* Y7Fe14Co8C (space group Fm-3m): r2SCAN largest site-resolved magnetic moment 2.95 μB, magnetic polarization J 1.22 T, Fermi-level spin polarization magnitude 54 %, energy by which FM order is favored over the best competing order 192 meV per magnetic atom
* RbCu<sub>2</sub>F<sub>6</sub> (space group I4<sub>1</sub>/amd, #141): r2SCAN+rVV10 net magnetization 0.00 Bohr magnetons per atom
* SrNiPt (space group Imma): r2SCAN formation energy per atom -0.50 eV atom⁻¹
* MoNiSi (space group Cmcm, #63): r2SCAN shear modulus 145.6 GPa, E 370 GPa
* CaC<sub>2</sub>O<sub>5</sub> (space group R-3c, #167): r2SCAN formation energy per atom -1.62 eV atom⁻¹
* rhombohedral CsZn₂(BO₃)F₂ (space group #155): Slack's formula on r2SCAN+rVV10's elastic constants κ<sub>L</sub> (Slack, 300 K) 0.9 W/mK
* ThIrGe<sub>3</sub> (space group I4mm, #107): r2SCAN net magnetization 0.00 Bohr magnetons per atom
* NaBaVO<sub>4</sub> (space group P2<sub>1</sub>/c, #14): r2SCAN+U theoretical electronic band gap 4.37 eV
* CaVF<sub>5</sub> (space group C2/c, #15): r2SCAN+U net magnetization 0.00 Bohr magnetons per atom
* BaSrPdF6 (space group Aea2): r2SCAN crystallographic density D<sub>x</sub> 4.88 g/cm³, E<sub>hull</sub> (compound itself excluded from the hull) 14 meV per atom, cohesive energy 4.75 eV atom⁻¹
* Ag<sub>2</sub>CdSiSe<sub>4</sub> (space group I-42m, #121): HSE06 theoretical electronic band gap 1.40 eV
* ScNbN<sub>2</sub> (space group P6<sub>3</sub>/mmc, #194): the RPA on formation and cohesion (on PBEsol's orbitals) formation energy in the random phase approximation -1.75 eV atom⁻¹
* LiMnCrCl6 (space group P312): r2SCAN formation energy per atom -1.66 eV atom⁻¹
* Ta<sub>2</sub>O<sub>5</sub> (space group C2/m, #12): r2SCAN average volume per atom 13.8 Å³ per atom; vs experimental value: Ta2O5 (Pmmm): volume = 12.73 Å³/atom (diffraction)
* Al(OH)<sub>3</sub> (space group R3c, #161), temperature: 300: PET-OMAD, anharmonic (SCPH), static frequency at 300 K (on a structure that the potential relaxed and DFT didn't) static frequency of the lowest Γ-point optical phonon at 300 K from SCPH with a machine-learned potential 73 1/cm
* PbThF<sub>6</sub> (space group P-6m2, #187): HSE06 theoretical direct band gap 6.19 eV, crystallographic density D<sub>x</sub> 7.99 g/cm³, E<sub>hull</sub> (compound itself excluded from the hull) 81 meV per atom
* Na<sub>2</sub>CaCl<sub>4</sub> (space group P4<sub>1</sub>22, #91), NM calculation: r2SCAN+rVV10 crystallographic density D<sub>x</sub> 2.02 g/cm³, cohesive energy 3.79 eV atom⁻¹
* Fr3Bi2Cl9 (space group R3m): HSE06 theoretical direct band gap 4.60 eV
* Re2FeB (space group Cmcm): r2SCAN largest site-resolved magnetic moment 2.45 μB, magnetic polarization J 0.59 T, Fermi-level spin polarization magnitude 8 %, energy by which FM order is favored over the best competing order 14 meV per magnetic atom
* TlOCl (space group P4/nmm): r2SCAN+rVV10 crystallographic density D<sub>x</sub> 8.37 g/cm³, E<sub>hull</sub> (compound itself excluded from the hull) 71 meV per atom, cohesive energy 2.99 eV atom⁻¹, Fermi-level density of states 0.07 per eV per atom
* SrPt<sub>2</sub> (space group P6/mmm, #191): PBE shear modulus 34.9 GPa, E 92 GPa
* La3Ni2Si2B12 (space group I4/mmm): r2SCAN average volume per atom 11.8 Å³ per atom
* SnTe (space group Pnma, #62): HSEsol net magnetization 0.00 Bohr magnetons per atom
* ZnMoTeO6 (space group P21212): r2SCAN+rVV10 theoretical electronic band gap 3.26 eV
* Pb<sub>3</sub>Ta<sub>4</sub>O<sub>13</sub> (space group R3m, #160): PBE net magnetization 0.00 Bohr magnetons per atom
* MnSe<sub>2</sub>O<sub>5</sub> (space group C2/c, #15): PBEsol+DMFT at 600 K, paramagnetic largest equal-time local moment along one axis in DMFT 4.87 μB, DMFT long-time local moment along one axis in the paramagnetic state, maximum over sites 4.9 μB, theoretical energy gap of the paramagnetic state from dynamical mean-field theory 3.3 eV
* Li<sub>2</sub>MgAs<sub>2</sub> (space group P-42<sub>1</sub>m, #113): HSEsol formation energy per atom -0.57 eV atom⁻¹
* Cs<sub>2</sub>Se (space group Fm-3m, #225): PBE formation energy per atom -1.08 eV atom⁻¹
* RhAl<sub>2</sub> (space group Pnma, #62): r2SCAN net magnetization 0.00 Bohr magnetons per atom
* Mg<sub>2</sub>CoNi<sub>3</sub> (space group P6<sub>3</sub>/mmc, #194): PBE net magnetization 0.33 Bohr magnetons per atom
* rhombohedral AcCuO₂ (space group #166): r2SCAN+rVV10 formation energy per atom -2.46 eV atom⁻¹
* monoclinic Th₂IBrCl₆ (space group C2, monoclinic), start: HSE06: G₀W₀@HSE06 smallest direct quasiparticle gap from G0W0 on top of HSE06 5.80 eV, E<sub>g</sub>^dir − E<sub>g</sub> (HSE06+G0W0) 0.20 eV